Calculated properties

C6H2F4 in No. 14, under 6 GPa pressure by r2SCAN+D3(BJ) => volume 8.7 Å³ per atom [experiment: C6H2F4 (P21/c) at ambient pressure: volume = 11.81 Å³/atom (173 K, diffraction)]
Mo4Co3Pt3 in No. 156 by MACE-MPA-0 (machine-learned potential) => volume 14.3 Å³ per atom